crystal	space group	method	mean static permittivity	mean polar phonon [meV]	mean phonon [meV]	lab value
half-Heusler titanium cobalt antimonide	-	r²SCAN	29.4	41	26	-
InAlSb2	P-4m2	r²SCAN	13.7	26	20	-
Ag2CdZn3Ga2S8	#1	r²SCAN	8.8	38	25	-
scheelite-type YVO4	I41/a	r²SCAN	15.2	67	49	YVO4 (I41/amd): static permittivity = 11.03 (polycrystal, microwave TE01δ resonator)